Simulation summary

Within r2SCAN, Ti2Hg2O in P-3m1, #164 is found to have a mass density of 10.78 g/cm³, a decomposition energy ΔE_d (compound minus competing phases) of 98 meV/atom, an E_coh per atom of 3.72 eV per atom and an electronic density of states at the Fermi level N(E_F) of 0.29 per eV per atom.
Ta11Pd20Hg8 in Immm, #71 was studied in r2SCAN+rVV10, where its calculated electronic band gap equals 0.00 eV.
Within r2SCAN+rVV10, HgBe2Te3 in Cmc21, #36 is found to have an incompressibility of 54 GPa.
In7AlP8 in F-43m, #216 was studied in HSE06, where its calculated electronic band gap equals 1.66 eV.
Within r2SCAN+rVV10, fluorite-type BaCl2 is found to have an atomic volume of 32.3 A^3/atom. Measurements on it find a volume of 32.95 Å³/atom (diffraction).
Sc2W3O12 in Pbcn, #60 was studied in HSE06, where its calculated electronic band gap equals 5.77 eV.
The (211) surface of Nb3Sb in Pm-3n was studied in r2SCAN, where its work function Φ equals 3.80 eV.
Within r2SCAN+rVV10, Be2HfZrTe2 in P21/m, #11 is found to have a mass density of 7.43 g/cm³, a decomposition energy ΔE_d (compound minus competing phases) of 12 meV/atom, an E_coh per atom of 4.95 eV per atom and an electronic density of states at the Fermi level N(E_F) of 0.22 per eV per atom.
Within r2SCAN, KPd5Ge3 in Cmcm, #63 is found to have a mass density of 7.83 g/cm³, a decomposition energy ΔE_d (compound minus competing phases) of 47 meV/atom, an E_coh per atom of 4.12 eV per atom and an electronic density of states at the Fermi level N(E_F) of 0.38 per eV per atom.
Within r2SCAN+rVV10, Ca15Mg6Sb4As2S12 in C2/m, #12 is found to have an incompressibility of 49 GPa.
Sc3GaB4 in P-6m2, #187 was studied in r2SCAN, where its incompressibility equals 142 GPa.
LaRhAs in I41md, #109 was studied in r2SCAN, where its net magnetic moment μ equals 0.00 μ_B/atom.